First-principles data

Crystal, Symmetry, Method, Result, experiment
Pt2BaGe2, "Cmcm, No. 63", r2SCAN meta-GGA, field gradient Vzz (Ba) -13.0 ×10²¹ V/m²; field gradient's asymmetry (Ba) 0.70; quadrupole coupling size (Ba) 74.4 MHz; highest NQR line (Ba) 40.1 MHz; field gradient Vzz (Ge) 9.28 ×10²¹ V/m²; field gradient's asymmetry (Ge) 0.11, -
SrSF, "Cmce, No. 64", r2SCAN meta-GGA, field gradient Vzz (Sr) -1.40 ×10²¹ V/m²; field gradient's asymmetry (Sr) 0.57; quadrupole coupling size (Sr) 10.3 MHz; highest NQR line (Sr) 1.68 MHz; field gradient Vzz (S) 26.7 ×10²¹ V/m²; field gradient's asymmetry (S) 0.00, -
Mn20Si12C, "P2/m, No. 10", r2SCAN meta-GGA, field gradient Vzz (C) -0.48 ×10²¹ V/m²; field gradient's asymmetry (C) 0.35, -
InPdRhMn, "I-4m2, No. 119", r2SCAN meta-GGA, field gradient Vzz (Pd) 4.23 ×10²¹ V/m²; field gradient's asymmetry (Pd) 0.00; quadrupole coupling size (Pd) 67.6 MHz; highest NQR line (Pd) 20.3 MHz; field gradient Vzz (In) -1.78 ×10²¹ V/m²; field gradient's asymmetry (In) 0.00, -
Sc2FeRh5, Pbam, r2SCAN meta-GGA, field gradient Vzz (Sc) 0.17 ×10²¹ V/m²; field gradient's asymmetry (Sc) 0.95; quadrupole coupling size (Sc) 0.893 MHz; highest NQR line (Sc) 0.173 MHz; field gradient Vzz (Fe) 2.29 ×10²¹ V/m²; field gradient's asymmetry (Fe) 0.48, -
CoV3O8, P1, r2SCAN+U, field gradient Vzz (Co) -8.17 ×10²¹ V/m²; field gradient's asymmetry (Co) 0.09; quadrupole coupling size (Co) 82.9 MHz; highest NQR line (Co) 17.8 MHz, -
V2MnRh9, P4/mmm, r2SCAN meta-GGA, field gradient Vzz (V) 0.05 ×10²¹ V/m²; field gradient's asymmetry (V) 0.00; quadrupole coupling size (V) 0.062 MHz; highest NQR line (V) 0.013 MHz; field gradient Vzz (Mn) 0.44 ×10²¹ V/m²; field gradient's asymmetry (Mn) 0.00, -
SnCuHf, "P6_3mc, No. 186", r2SCAN meta-GGA, field gradient Vzz (Hf) -22.9 ×10²¹ V/m²; field gradient's asymmetry (Hf) 0.00; quadrupole coupling size (Hf) 1865 MHz; highest NQR line (Hf) 400 MHz; field gradient Vzz (Cu) -0.54 ×10²¹ V/m²; field gradient's asymmetry (Cu) 0.00, -
CuPtHf2, "P2_1/m, No. 11", r2SCAN meta-GGA, field gradient Vzz (Cu) 5.37 ×10²¹ V/m²; field gradient's asymmetry (Cu) 0.21; quadrupole coupling size (Cu) 28.6 MHz; highest NQR line (Cu) 14.4 MHz, -
In, "Cmce, No. 64", r2SCAN meta-GGA, field gradient Vzz (In) -6.74 ×10²¹ V/m²; field gradient's asymmetry (In) 0.13; quadrupole coupling size (In) 126 MHz; highest NQR line (In) 20.9 MHz, "In (I4/mmm): quadrupole coupling = 45.24 MHz (for In, for ¹¹⁵In, at 4.2 K, by nuclear quadrupole resonance, on a polycrystal)"
Ba2Ag4InGa3, P-4m2, r2SCAN meta-GGA, field gradient Vzz (Ba) 0.93 ×10²¹ V/m²; field gradient's asymmetry (Ba) 0.63; quadrupole coupling size (Ba) 5.29 MHz; highest NQR line (Ba) 2.81 MHz; field gradient Vzz (In) -7.53 ×10²¹ V/m²; field gradient's asymmetry (In) 0.00, -
Ba8Rh3Ag2, C2/m, r2SCAN meta-GGA, field gradient Vzz (Ag) 2.05 ×10²¹ V/m²; field gradient's asymmetry (Ag) 0.79, -